Calculated properties

Formula, Space group, Method, V/N [Å^3/atom], lab value
GeIr₂SiTi₂, "P6̄m2, #187", DFT (LDA), 14.1, -
AlF₁₂GaIn₄, "C2/m, #12", DFT-PBEsol, 14.2, -
Ge₅SiSn₂, "P1, #1", DFT-PBEsol, 25.3, -
AgCoCs₂I₆, "P3̄m1, #164", hybrid DFT (HSE06), 42.3, -
Mg2Ir3Zn3, Amm2, DFT-PBEsol, 14.7, -
rhombohedral neodymium oxyfluoride, "R3̄m, #166", DFT (r2SCAN), 14.7, volume = 14.74 Å³/atom (diffraction)
In₂Lu₆O, "Fm3̄m, #225", DFT (r2SCAN), 23.2, -
Pt2Te2Se5S3, P1, rVV10, 24.1, -
GeSeSnTe, "R3m, #160", DFT-PBEsol, 26.4, -
delta-Al₃Ni₂, -, PET-OMat-S (machine-learned potential), 13.8, -
B₂C₂La, "P4/mbm, #127", DFT-PBEsol, 11.3, volume = 11.55 Å³/atom (diffraction)
Ga₂PdSiSr, "C2, #5", r2SCAN+SOC, 19.4, -
AlIn₂P₃, "Cmc2₁, #36", MACE-MPA-0 (machine-learned potential), 24.5, -
AlCoLa, "P2₁/c, #14", r2SCAN+rVV10, 20.8, -
MgZnSSe, R3m, DFT (r2SCAN), 22.7, -
Cd₂Pb₆SSe₆Te, "I4mm, #107", DFT (r2SCAN), 28.4, -
In₄Rh₃, "R3̄m, #166", DFT (r2SCAN), 18.3, -
AuCu₅Sn₆, "P3̄1m, #162", DFT (r2SCAN), 19.4, -
FeNi₃, "Fmmm, #69", DFT-PBEsol, 10.6, FeNi3 (Pm-3m): volume = 11.14 Å³/atom (diffraction)
HfZr3Mn4Rh4Ge4, P-43m, DFT-PBEsol, 14.3, -
MgO₃, "Aea2, #41", DFT-PBEsol, 9.3, -
CdHg₄Se₂Te₃, "R3m, #160", Stillinger-Weber (force field), 31.5, -
Co₃Cu₃Pt, "R3m, #160", DFT-PBEsol, 11.7, -
nickel monosilicide, "Pmmn, #59", PET-OMat-S (machine-learned potential), 11.6, NiSi (Pnma): volume = 12.15 Å³/atom (diffraction)